{"compound": "Cu2MgO3", "space_group": "P4mm", "system": "under an applied pressure of 6 GPa", "observed": "Cu2MgO3 (Pmmn) at ambient pressure: volume = 9.94 Å³/atom (diffraction)", "method": "LDA", "volume [Å³/atom]": 9.3}